Calculated properties

BaV10O17 (C2/c, #15) / DFT-HSE06 / calculated band-gap energy: 1.97 eV
KCdMnCl6 (C2/c, #15) / DFT-HSE06 / calculated band-gap energy: 1.91 eV
C13H13ClN4O (P-1, #2) / DFT-HSE06 / calculated band-gap energy: 3.58 eV
NaCr2RhO8 (C2/m, #12) / DFT-HSE06 / calculated band-gap energy: 2.10 eV
Ba6As2PCl3 (C2/m, #12) / DFT-HSE06 / calculated band-gap energy: 1.72 eV
MoNiB2 (Pnma) / DFT-r2SCAN / calculated band-gap energy: 0.00 eV
Sr3Te2S (I4/mmm, #139) / r2SCAN+rVV10 / calculated band-gap energy: 2.10 eV
antiperovskite Ca3SbN / DFT-r2SCAN / calculated band-gap energy: 0.74 eV
Zr2TiNi4As4 (Pm, #6) / DFT-HSE06 / calculated band-gap energy: 0.00 eV
AgInW2O8 (P2/c, #13) / DFT-HSE06 / calculated band-gap energy: 3.53 eV; vs observed: AgInW2O8 (P2/c): band gap = 3.12 eV (nanostructure, UV-vis diffuse reflectance)
Rb3TlU2Te6 (C2/m, #12) / DFT-HSE06 / calculated band-gap energy: 1.17 eV
Li2MgCdBi2 (P-4m2, #115) / DFT-HSE06 / calculated band-gap energy: 0.35 eV